According to r2SCAN+D3, orthorhombic AgTe (Pnma, orthorhombic) has a ΔE_f of -0.05 eV per atom.

At the PBEsol level, C54 titanium disilicide (Fddd, orthorhombic) shows a ΔE_f of -0.67 eV per atom. As measured, it has a formation enthalpy of -160 kJ/mol (mass spectrometry).

According to rev-vdW-DF2, K2AgVS4 (Fddd) has a ΔE_f of -1.00 eV per atom.

At the B3LYP level, orthorhombic InGdBa₂Te₅ (Cmc2₁, orthorhombic) shows a ΔE_f of -1.57 eV per atom.

According to PBE+D3, delafossite CuFeO2 (R-3m) has a ΔE_f of -0.87 eV per atom. As measured, it has a formation enthalpy of -127.3 kcal/mol (single crystal, 298 K).

According to HSE06+D3, Sm4GaSbS9 (Aea2) has a ΔE_f of -1.85 eV per atom.

At the r2SCAN+D3 level, monoclinic nickel tungstate (P2/c, monoclinic) shows a ΔE_f of -2.00 eV per atom. Experiment gives it a formation enthalpy of -1128 kJ/mol (298 K).

At the PBE0 level, C15 Rh₂Ho shows a ΔE_f of -0.90 eV per atom.

At the r2SCANh level, chalcopyrite copper indium diselenide shows a ΔE_f of -0.62 eV per atom. Measurements on CuInSe2 (I-42d) find a formation enthalpy of -200 kJ/mol.

According to optB86b-vdW, chalcopyrite copper aluminum disulfide has a ΔE_f of -0.88 eV per atom.

According to optB88-vdW, trigonal LiCAF (P3̄1c, trigonal) has a ΔE_f of -3.82 eV per atom.

At the r2SCANh level, α-manganese(III) oxide (Pbca, orthorhombic) shows a ΔE_f of -2.08 eV per atom. As measured, it has a formation enthalpy of -958 kJ/mol (orthorhombic).

At the PBE level, Ti3O5(OH)2 (C2/m) shows a ΔE_f of -2.48 eV per atom.

At the revPBE level, orthorhombic rhenium(VII) oxide (P2₁2₁2₁, orthorhombic) (remark: it relaxed far from the starting structure) shows a ΔE_f of -1.49 eV per atom. As measured, it has a formation enthalpy of -297 kcal/mol, or -1.43 eV/atom (298 K).

According to revTPSS, rhombohedral bismuth telluride (R3̄m, rhombohedral) has a ΔE_f of -0.25 eV per atom. Measurements on it find a formation enthalpy of -77.4 kJ/mol (298 K).

According to HSE06, monoclinic In₂Li₂SiSe₆ (Cc, monoclinic) has a ΔE_f of -0.88 eV per atom.